DFT results

| compound | space group | case | method | theoretical energy band gap [eV] | expt. |
|---|---|---|---|---|---|
| Cu₂Ga₂Se₃S | C2 | at 4 GPa | LDA | 0.45 | CuGaS0.5Se1.5 (alloy, I-42d) at ambient pressure: optical gap = 1.67 eV (absorption) |
| Ta₂GaC MAX phase | P6₃/mmc | +2.4% uniaxial strain along [1-100] | HSEsol | 0.00 | - |
| orthorhombic Ag₃Sn | - | +2% biaxial strain in the (001) plane | LAK | 0.00 | unstrained Ag3Sn (Pmmn): band gap = 0 eV (a metal, no gap) |
| h-BN | P63/mmc | +2.4% uniaxial strain along [1-100] | LDA | 3.86 | unstrained BN (hexagonal, P63/mmc): band gap = 6.4 eV (approximate) |
| VAsO5 | P4/nmm | on the lattice of VPO5 | r2SCAN+D3(BJ) | 2.15 | - |
| ordered Mg₀.₅Zn₀.₅O | P6̄m2 | at 2 GPa | r²SCAN | 1.82 | Mg0.5Zn0.5O (alloy, P63mc): band gap = 4.5 eV (film) |
| NaLiCu2S2 | Imm2 | - | LDA | 0.39 | - |
| anatase (titanium dioxide) | - | +4.5% shear strain between [001] and [100] | DD-r2SCANH | 3.94 | unstrained TiO2 (anatase, I41/amd): band gap = 3.2 eV |
| HgGeF₆ | R3̄m | on the lattice of HgHfF6 | HSE06 | 4.19 | - |
| TiAsTe | C2/m | - | LDA | 0.00 | - |
| Au₂Si | Cmc2₁ | - | sX-LDA | 0.00 | - |
| CrTiSi3C5 | P3m1 | -1% biaxial strain in the (0001) plane | HSE06 | 0.85 | - |
| TaMn4Ru | F-43m | +2% biaxial strain in the (111) plane, other dimensions held | HISS | 0.00 | - |
| dichlorodifluoromethane | Fdd2 | at 1.5 GPa | HSE06+D3(BJ) | 7.36 | - |
| K₂PbI₄ | C2/m | - | HSE06 | 3.23 | - |
| Al5Sb2As3 | Cm | - | HISS | 1.82 | - |
| RaSrBr4 | R-3m | +3% biaxial strain in the (0001) plane, other dimensions held | M08-SO | 6.18 | - |
| Ta₃Se₂ | I4/mmm | - | HISS | 0.00 | - |
| HOF | P212121 | - | r2SCAN+D4 | 4.04 | - |
| Pb2ZrTiO6 | Cm | -4.5% biaxial strain in the (010) plane | HISS | 3.67 | - |
| zinc silicon nitride | R3m | at 6 GPa | CAM-B3LYP | 5.56 | - |
| Ca2CdNSb | P4/mmm | - | HSE12 | 0.00 | - |
| zinc diphosphide | Pna2₁ | on the lattice of HgP2 | DD-RSH-CAM | 2.16 | unstrained ZnP2 (β, monoclinic): band gap = 1.6 eV (single crystal, exciton series limit, exciton absorption series) |
| Fe₅In | P3̄m1 | - | SOGGA11 | 0.00 | - |